DFT results

At the r2SCAN level, sodium niobium sulfide (NaNbS$_2$) in No. 194 shows a density ρ of 4.20 g/cc, a decomposition energy (negative if stable) of 6 meV per atom and a cohesive energy (E$_{coh}$) of 4.78 eV atom⁻¹.
At the r2SCAN+rVV10 level, magnesium zirconium bromide (Mg$_2$ZrBr$_6$) in No. 160 shows a density ρ of 4.44 g/cc, a decomposition energy (negative if stable) of 24 meV per atom and a cohesive energy (E$_{coh}$) of 3.66 eV atom⁻¹.
At the HSE06 level, lithium scandium selenide (LiScSe$_2$) in No. 12 shows a computed band gap of 1.43 eV.
According to r2SCAN, copper gold sulfide (CuAu$_3$S$_2$) in No. 12 has a computed E$_g$ (direct) of 0.68 eV.
According to r2SCAN+rVV10, Ni$_6$Se$_5$F in No. 35 has a maximum on-site magnetic moment of 0.76 Bohr magnetons, a magnetic polarization J of 0.00 T, an abs(P(E$_F$)) of 0.0 % and an energy change from FM to the most stable non-FM ordering of -9 meV per magnetic atom.
According to r2SCAN, cesium gold oxide (CsAuO$_2$) in No. 63 has a density ρ of 6.09 g/cc, a decomposition energy (negative if stable) of -102 meV per atom and a cohesive energy (E$_{coh}$) of 3.34 eV atom⁻¹.
At the r2SCAN+U level, spinel manganese ferrite in No. 227 shows a density ρ of 4.93 g/cc and a decomposition energy (negative if stable) of -39 meV per atom. As measured, it has a density of 4.87 g/cm³ (spinel, X-ray density).
At the r2SCAN level, ZnSnNCl in No. 33 shows a formation energy per atom of -0.40 eV atom⁻¹.
At the r2SCANh level, lithium barium sulfide (Li$_2$BaS$_2$) in No. 139 shows a computed E$_g$ (direct) of 2.98 eV, a density ρ of 3.53 g/cc and a decomposition energy (negative if stable) of 26 meV per atom.
According to PBE+U, iron vanadate in No. 113 has an atomic volume of 10.3 A^3/atom. Experimentally, FeVO4 (Cmcm) has a volume of 11.86 Å³/atom (diffraction).
At the r2SCAN level, Sr2Ni2O5 in Ima2 shows an atomic volume of 12.9 A^3/atom.
According to r2SCAN, manganese iridium phosphide (Mn$_{10}$Ir$_{16}$P$_3$) in No. 139 has a formation energy per atom of -0.45 eV atom⁻¹.